First-principles data

crystal, symmetry, case, method, remark, volume [Å³ per atom], measured
cubic BiO3V, Pm-3m, -, SCAN, not the ground state, 11.7, -
rhombohedral C6H18Cr2N12, R-3, pressure: 2 GPa, rVV10, -, 9.3, -
Se, P21, -, r2SCAN+D3(BJ), -, 28.4, "Se (P21/c): volume 29.25 Å³/atom (150 K, diffraction)"
monoclinic Ba4MgSn4Sr3, Pm, -, GGA-PBEsol, -, 37.6, -